First-principles data

Compound  Space group  System  Method  Remark  Result  experiment
La3Zn3SiGe2  R32, no. 155  -  LDA  -  N(E) within ~0.4 eV of E_F 0.663 states/eV per atom; enthalpy of mixing ΔH_mix from the P-6m2 end members LaZnSi and LaZnGe -0.637 meV atom⁻¹  -
CsLuO2  R-3m, no. 166  -  PET-MAD-S 1.6 (machine-learned potential)  -  volume 17.6 Å³ per atom  -
La2ZrScGe2  Immm  at 8 GPa  r2SCAN+D3(BJ)-ATM  -  N(E) within ~0.2 eV of E_F 1.078 states/eV per atom  -
RuPt2  I4/mmm, no. 139  -  GAM  -  enthalpy of formation 0.20 eV atom⁻¹  -
Pt6MgAl  Fm-3m, no. 225  -  r2SCAN-L  -  enthalpy of formation -0.62 eV atom⁻¹  -
epsilon-CoSi  -  -  HSE06  -  calculated energy gap 0.00 eV  -
BaScZn  P4/mmm, no. 123  -  HSE06  doubtful: it includes the strain energy of another functional's geometry  enthalpy of formation 0.06 eV atom⁻¹  -
CsKSe  P4_2/mmc, no. 131  -  PBEsol  without LO-TO splitting  top zone-centre optical mode 117 1/cm  -
LiScAuGa  F-43m, no. 216  -  PET-OMat-S (machine-learned potential)  -  lowest ω_opt(Γ) (< 0 if imaginary) 136.8 1/cm; average κ_L at room temperature 5.027 W/m-K; directionally averaged lattice thermal conductivity at room temperature without isotope scattering 5.071 W/m-K  -
Y3Se2SF3  R32, no. 155  -  WC  -  effective mass of electrons 0.29 m_0  -
Ge3PO4F3  P1, no. 1  -  DSH  -  calculated energy gap 7.07 eV  -
TaRhNiCu  I-4m2, no. 119  -  MACE-MPA-0 (machine-learned potential)  -  second-order elastic constant C44 121.7 GPa; polycrystalline Poisson's ratio ν (Hill average) 0.318; polycrystalline P-wave velocity 5.350 km/s; speed of sound (shear waves, polycrystal) 2.766 km/s; Debye temperature Θ_D from the average sound velocity 385.4 K  -
RbK2F3  Immm, no. 71  -  r2SCAN-L  doubtful: it includes the strain energy of another functional's geometry  enthalpy of formation -2.72 eV atom⁻¹  -
MgBi4O8  P-1, no. 2  +2% isotropic strain within the (001) plane  r2SCAN+D3(BJ)-ATM  -  volume 15.5 Å³ per atom  -
ScAlIr2  P4/mmm, no. 123  -  PET-OMAD-S (machine-learned potential)  -  B_0 200 GPa  -
CsBi2F7  Cmmm, no. 65  +1.5% [001] uniaxial strain  SOGGA  -  E_strained − E_unstrained 1.415 meV atom⁻¹; uniaxial stress σ (positive in tension) 1.957 GPa  -
KNi2Se2  I4/mmm, no. 139  under an applied pressure of 12 GPa  mBEEF  -  N(E) within ~0.2 eV of E_F 0.871 states/eV per atom  -
SrTa2O6  P4/mmm, no. 123  -  LDA  -  volume 13.3 Å³ per atom  SrTa2O6 (Pnma): volume 13.12 Å³/atom (diffraction)
RbIO3  Pmn2_1, no. 31  -  PBEsol  -  average ε_∞ 3.930; isotropically averaged refractive index n(λ → ∞) 1.982  -
BaCu4As2  Cmmm, no. 65  +2.4% isotropic strain within the (100) plane  HSE06  -  N(E) within ~0.2 eV of E_F 0.258 states/eV per atom; half-trace of the in-plane stress tensor (compression negative) 3.073 GPa  -
orthorhombic LaInO3  Pnma  -  r2SCAN  -  calculated direct band gap 3.497 eV  -
CaAuZn2Si  I4mm, no. 107  -  PBEsol  -  second-order elastic constant C33 151.0 GPa; second-order elastic constant C44 35.77 GPa; polycrystalline Poisson's ratio ν (Hill average) 0.313; polycrystalline P-wave velocity 4.319 km/s; speed of sound (shear waves, polycrystal) 2.255 km/s; Debye temperature Θ_D from the average sound velocity 285.0 K  -
KNa2Sb  Fm-3m, no. 225  -  PBEsol  -  lowest ω_opt(Γ) (< 0 if imaginary) 91.83 1/cm; average κ_L at room temperature 1.175 W/m-K; directionally averaged lattice thermal conductivity at room temperature without isotope scattering 1.176 W/m-K  -
ordered Sr0.5Ca0.5O  R-3m, no. 166  -4.5% isotropic strain within the (11-20) plane  PBEsol  -  lowest ω_opt(Γ) (< 0 if imaginary) 146.5 1/cm; average κ_L at room temperature 10.64 W/m-K; lattice thermal conductivity perpendicular to the c axis at room temperature 10.62 W/m-K; c-axis κ_lat at room temperature 10.68 W/m-K; directionally averaged lattice thermal conductivity at room temperature without isotope scattering 10.72 W/m-K  -
VRuIrGa  F-43m  -  PBEsol  -  Debye temperature Θ_D from the average sound velocity 345.3 K  -
RbNaCa2P2  P4mm, no. 99  -  r2SCAN  -  volume 30.8 Å³ per atom  -
Hf2CoP  Amm2  -  HSE06  -  N(E) within ~0.2 eV of E_F 0.660 states/eV per atom; average band velocity magnitude at E_F 3.408 10⁵ m/s  -
ScZrPSe  R3m, no. 160  -  PBEsol  -  bulk resistivity × MFP, directional mean 45.71 10⁻¹⁶ Ω m²; ρλ figure of merit for basal-plane transport 37.52 10⁻¹⁶ Ω m²; out-of-plane (c-axis) ρλ product 81.12 10⁻¹⁶ Ω m²; polycrystalline Poisson's ratio ν (Hill average) 0.265; polycrystalline P-wave velocity 5.942 km/s; speed of sound (shear waves, polycrystal) 3.361 km/s  -
AgCuIn4  P4/mmm, no. 123  -  vdW-DF2  -  N(E) within ~0.4 eV of E_F 0.475 states/eV per atom  -
SrMg2Sb2O8  R-3, no. 148  in the unit cell of SrMg2P2O8  r2SCAN  -  mean distance to the closest neighbouring atom 1.937 angstrom; average nearest-neighbor distance at the 4-coordinate Sb site 1.848 angstrom  -
HP3-SiS2  -  +1% [100] uniaxial strain  PBEsol on HSE06 bands + spin-orbit coupling  -  electron mobility averaged over all directions at room temperature 125.4 cm² V⁻¹ s⁻¹; longitudinal electron mobility (parallel to stress, 300 K) 113.5 cm² V⁻¹ s⁻¹; mean electron mobility transverse to the applied stress at room temperature 131.4 cm² V⁻¹ s⁻¹; orientation-averaged mobility of holes at room temperature 22.72 cm² V⁻¹ s⁻¹; μ_h along the stress axis at room temperature 20.71 cm² V⁻¹ s⁻¹; mean hole mobility transverse to the applied stress at room temperature 23.72 cm² V⁻¹ s⁻¹  -
YCo2P2  I4/mmm, no. 139  -0.8% isotropic strain within the (100) plane  r2SCAN  -  lowest ω_opt(Γ) (< 0 if imaginary) 167.8 1/cm  -